formula & space group & case & method & remark & result & measured \\
\hline
AlB3N2P2 & Cm & - & revPBE+D3(BJ) & doubtful: it includes the strain energy of another functional's geometry & formation energy from the elements -0.3 eV/atom & - \\
GeSi2O6 & #5 & uniaxial [001] strain of +2% & DFT (PBEsol) & - & lattice constant a 8.610 Å; lattice parameter b 4.914 Å; length of lattice vector c 5.615 Å; mass density 3.143 g cm⁻³; avg. NN distance rNN 1.640 Å; shortest Ge–neighbor distance in the first coordination shell 1.743 Å & - \\
alpha-SnSe & - & sheared by +2.4% between the [001] and [100] axes & rVV10 & - & avg. NN distance rNN 2.813 Å; shortest Sn–neighbor distance in the first coordination shell 2.810 Å; longest center-to-vertex distance in the Sn coordination polyhedron 2.855 Å & - \\
ScGaN2 & R-3m & - & DFT (PBE) & doubtful: it includes the strain energy of another functional's geometry & formation energy from the elements -0.9 eV/atom & - \\
hexagonal Gd2O3 & - & - & DFT (PBEsol) & - & lattice constant a 3.705 Å; length of lattice vector c 5.834 Å; mass density 8.677 g cm⁻³; avg. NN distance rNN 2.299 Å; shortest O–neighbor distance in the first coordination shell 2.229 Å; longest center-to-vertex distance in the O coordination polyhedron 2.580 Å & Gd2O3 (body-centred cubic, Ia-3): density 7.407 g/cm³ (288 K) \\
In3GaTe2Se2 & #156 & - & PET-OMAD-S+D3(BJ) (machine-learned potential) & - & frequency of the lowest Γ-point optical mode (negative values denote imaginary frequencies) 21.63 cm⁻¹ & - \\
NbAs & #187 & - & r2SCAN meta-GGA & - & mean density of states in a window of roughly ±0.2 eV centred on EF 0.182 states/eV per atom & - \\
InAlN2 & #122 & - & DFT (PBEsol) & - & volume per atom 13 Å³ per atom & - \\
CuAlTe2 & I-42d & +1.2% uniaxial strain along [110] & DFT (PBE) & - & E(ε) − E(0) 0.781 meV per atom; longitudinal stress in uniaxial tension (+) or compression (−) 0.766 GPa & - \\
TiN & - & - & DFT (PBE) & - & volume per atom 10 Å³ per atom & volume 9.51 Å³/atom (diffraction) \\
Hf2Cr3Ir & #194 & - & DFT (PBE) & - & lattice constant a 4.952 Å; length of lattice vector c 8.593 Å & - \\
PtNi2 & I4/mmm & - & DFT (PBEsol) & - & volume per atom 12 Å³ per atom & - \\